Relaxed structures from a DFT study of SnO2 (P42/mnm) with Br on 1.04% of the O sites (5.7×10²⁰ cm⁻³); periodic array of neutral dopants, at the undoped r2SCAN lattice

They can include metastable forms, forms that only their symmetry keeps from distorting, and reference structures, such as a clean host or a free molecule. Many lattices were held, and may come from another functional.

A doped cell (1 Br, 95 O and 48 Sn atoms), relaxed in r2SCAN on the undoped crystal's lattice:
144
Lattice="-9.5187 9.5187 0 -9.5187 -9.5187 0 9.5187 0 9.6027" pbc="T T T"
O -10.931 -6.243 0
O -6.211 -6.165 0
Sn -9.505 -4.755 0
Sn -14.283 -4.739 0
O -12.814 -3.308 0
O -8.045 -3.319 0
O -1.659 -1.615 0
O -10.972 -1.453 0
O -6.204 -1.481 0
O -15.747 -1.417 0
Sn -0.356 -0.236 0
Sn -14.248 0.02 0
Sn -9.516 0.001 0
Sn -4.766 -0.017 0
Br -17.386 1.107 0
O -3.285 1.424 0
O -12.799 1.459 0
O -8.058 1.453 0
O -11.003 3.324 0
O -6.208 3.321 0
Sn -14.274 4.762 0
Sn -9.534 4.752 0
O -12.861 6.161 0
O -8.068 6.201 0
O -8.545 -5.668 1.613
O -5.696 -3.865 1.633
O -10.432 -3.842 1.597
Sn -11.895 -2.381 1.591
Sn -7.138 -2.385 1.608
O -3.855 -0.956 1.608
O -13.359 -0.928 1.599
O -8.595 -0.935 1.596
O -10.44 0.931 1.596
O -5.677 0.927 1.592
O -0.985 0.876 1.599
O -15.087 1.045 1.64
Sn -11.899 2.381 1.611
Sn -7.131 2.388 1.58
Sn -2.392 2.387 1.598
O -13.392 3.812 1.632
O -8.601 3.833 1.595
O -3.831 3.843 1.585
O -10.465 5.676 1.606
O -5.681 5.707 1.594
Sn -7.159 7.138 1.596
O -8.738 8.478 1.59
Sn -2.455 -2.458 1.655
Sn -6.953 -6.931 1.777
Sn -9.518 -4.752 3.21
O -8.057 -3.307 3.216
O -6.214 -1.452 3.204
O -1.482 -1.453 3.202
O -10.967 -1.444 3.18
Sn -14.262 0.003 3.211
Sn -9.521 -0.002 3.191
Sn -4.758 0.003 3.198
Sn 0.01 0.001 3.197
O -12.791 1.443 3.226
O -8.068 1.44 3.154
O -3.306 1.459 3.198
O 1.502 1.475 3.198
O -10.977 3.317 3.205
O -6.216 3.311 3.175
O -1.428 3.289 3.181
Sn -9.515 4.761 3.2
Sn -4.756 4.768 3.183
O -8.052 6.201 3.205
O -3.289 6.218 3.187
O -6.257 8.119 3.172
Sn -4.723 -4.725 3.253
O -3.301 -3.313 3.263
O -6.169 -6.135 3.387
Sn -7.168 2.347 4.73
Sn -2.363 -7.135 4.813
O -3.803 -5.667 4.838
O -10.439 -3.827 4.8
O -5.653 -3.786 4.837
O -0.92 -3.827 4.802
Sn -11.875 -2.356 4.772
Sn -7.133 -2.366 4.812
Sn -2.356 -2.356 4.831
Sn 2.385 -2.366 4.791
O -8.593 -0.917 4.801
O -3.841 -0.934 4.802
O 0.925 -0.917 4.801
O -10.417 0.936 4.809
O -5.685 0.926 4.79
O -0.898 0.936 4.794
O 3.834 0.926 4.813
Sn -2.363 2.384 4.789
O -8.606 3.816 4.793
O 0.912 3.816 4.809
O -3.803 3.851 4.765
O -5.653 5.733 4.765
O -3.841 8.585 4.8
Sn 2.351 2.347 4.872
O -6.169 3.383 6.216
Sn -4.723 4.794 6.35
O -3.301 6.205 6.34
O -3.306 -8.06 6.405
O -6.216 -6.208 6.427
O -1.428 -6.23 6.422
Sn -4.756 -4.751 6.42
Sn 0.001 -4.752 6.393
O -8.052 -3.318 6.397
O -3.289 -3.3 6.415
O 1.462 -3.307 6.387
O -11.001 -1.453 6.4
O 3.304 -1.452 6.399
O -6.257 -1.4 6.43
O -1.448 -1.444 6.423
Sn -9.508 0.001 6.406
Sn -4.744 0.003 6.392
Sn -0.002 -0.002 6.411
Sn 4.761 0.003 6.405
O -3.272 1.443 6.377
O 1.451 1.44 6.449
O -8.017 1.475 6.405
O -1.459 3.317 6.398
Sn 0.003 4.761 6.403
Sn -6.953 2.588 7.826
Sn -2.455 7.061 7.948
O -0.985 -8.642 8.004
Sn -2.392 -7.132 8.004
O -3.831 -5.676 8.017
O 0.973 -5.668 7.99
O 3.823 -3.865 7.97
O -5.681 -3.811 8.008
O -0.914 -3.842 8.005
Sn -7.159 -2.381 8.006
Sn -2.376 -2.381 8.012
Sn 2.381 -2.385 7.994
O -8.738 -1.04 8.013
O 5.663 -0.956 7.995
O -3.84 -0.928 8.003
O 0.924 -0.935 8.007
O -0.921 0.931 8.006
O 3.842 0.927 8.011
O -5.568 1.045 7.963
Sn -2.38 2.381 7.991
Sn 2.387 2.388 8.023
O -3.873 3.812 7.97
O 0.918 3.833 8.008
O -0.946 5.676 7.996

A doped cell (1 Br, 95 O and 48 Sn atoms), relaxed in r2SCAN on the undoped crystal's lattice:
144
Lattice="-9.5187 9.5187 0 -9.5187 -9.5187 0 9.5187 0 9.6027" pbc="T T T"
Br -8.131 -8.131 0
O -10.913 -6.254 0
O -6.183 -6.183 0
Sn -14.269 -4.751 0
Sn -9.495 -4.752 0
Sn -4.755 -4.755 0
O -3.352 -3.352 0
O -12.82 -3.301 0
O -8.049 -3.305 0
O -1.649 -1.649 0
O -10.971 -1.452 0
O -6.2 -1.484 0
O -15.773 -1.395 0
Sn -0.312 -0.312 0
Sn -14.27 0.023 0
Sn -9.516 0.003 0
Sn -4.767 -0.016 0
O -3.304 1.439 0
O -12.823 1.47 0
O -8.062 1.457 0
O -11.003 3.319 0
O -6.201 3.317 0
Sn -9.535 4.752 0
O -8.08 6.215 0
O -8.505 -5.62 1.63
O -5.701 -3.871 1.637
O -10.439 -3.845 1.595
Sn -11.897 -2.378 1.589
Sn -7.138 -2.383 1.61
O -3.851 -0.953 1.608
O -13.363 -0.92 1.595
O -8.591 -0.929 1.595
O -1.018 0.821 1.592
O -10.448 0.928 1.595
O -5.681 0.923 1.593
O -15.139 1.014 1.63
Sn -11.902 2.381 1.61
Sn -7.13 2.389 1.578
Sn -2.383 2.371 1.596
O -13.39 3.818 1.637
O -8.596 3.838 1.593
O -3.817 3.842 1.588
O -10.472 5.668 1.608
O -5.677 5.702 1.588
Sn -7.148 7.135 1.596
O -8.698 8.5 1.592
Sn -2.46 -2.46 1.659
Sn -6.927 -6.927 1.79
O -8.074 1.445 3.15
Sn -9.517 -4.749 3.21
O -8.065 -3.291 3.222
O -6.208 -1.455 3.205
O -1.468 -1.468 3.203
O -10.964 -1.446 3.176
Sn -14.267 0.002 3.21
Sn -9.521 -0.002 3.191
Sn -4.758 0.003 3.199
Sn 0.007 0.007 3.195
O -12.809 1.453 3.222
O -3.312 1.464 3.201
O 1.492 1.492 3.199
O -10.974 3.31 3.205
O -6.211 3.307 3.173
O -1.411 3.272 3.176
Sn -9.515 4.761 3.199
Sn -4.752 4.767 3.181
O -8.055 6.206 3.201
O -3.293 6.226 3.186
O -6.247 8.108 3.176
Sn -4.72 -4.72 3.258
O -3.306 -3.306 3.268
O -6.147 -6.147 3.404
Sn -7.172 2.347 4.725
Sn -2.364 -7.134 4.813
O -3.79 -5.657 4.841
O -10.444 -3.833 4.8
O -5.657 -3.79 4.841
O -0.926 -3.833 4.803
Sn -11.873 -2.354 4.768
Sn -7.134 -2.364 4.813
Sn -2.354 -2.354 4.834
Sn 2.384 -2.364 4.789
O -13.352 -0.926 4.8
O -8.589 -0.907 4.805
O -3.833 -0.926 4.803
O 0.93 -0.906 4.798
O -10.425 0.93 4.805
O -5.694 0.919 4.79
O -0.907 0.93 4.798
O 3.825 0.919 4.812
Sn -2.364 2.384 4.789
O -8.599 3.825 4.79
O 0.919 3.825 4.812
O -3.79 3.862 4.761
O -5.657 5.729 4.761
Sn 2.347 2.347 4.878
O -6.147 3.372 6.199
Sn -4.72 4.798 6.344
O -3.306 6.213 6.335
O -3.312 -8.055 6.401
O -6.211 -6.211 6.43
O -1.411 -6.247 6.427
Sn -4.752 -4.752 6.422
Sn 0.002 -4.749 6.393
O -8.055 -3.312 6.401
O -3.293 -3.293 6.417
O 1.453 -3.291 6.381
O -10.986 -1.468 6.4
O 3.31 -1.455 6.398
O -6.247 -1.411 6.427
O -1.446 -1.446 6.426
Sn -9.512 0.007 6.408
Sn -4.749 0.002 6.393
Sn -0.002 -0.002 6.412
Sn 4.761 0.003 6.404
O -8.027 1.492 6.403
O -3.291 1.453 6.381
O -1.455 3.31 6.398
Sn 0.003 4.761 6.404
O 1.445 1.445 6.453
Sn -6.927 2.592 7.813
Sn -2.46 7.058 7.944
O -1.018 -8.698 8.011
Sn -2.383 -7.148 8.006
O -3.817 -5.677 8.015
O 1.014 -5.62 7.973
O 3.818 -3.871 7.966
O -5.677 -3.817 8.015
O -0.92 -3.845 8.008
Sn -7.148 -2.383 8.006
Sn -2.378 -2.378 8.014
Sn 2.381 -2.383 7.993
O -8.698 -1.018 8.011
O 5.668 -0.953 7.995
O -3.845 -0.92 8.008
O 0.928 -0.929 8.007
O -0.929 0.928 8.007
O 3.838 0.923 8.01
O -5.62 1.014 7.973
Sn -2.383 2.381 7.993
Sn 2.389 2.389 8.025
O -3.871 3.818 7.966
O 0.923 3.838 8.01
O -0.953 5.668 7.995
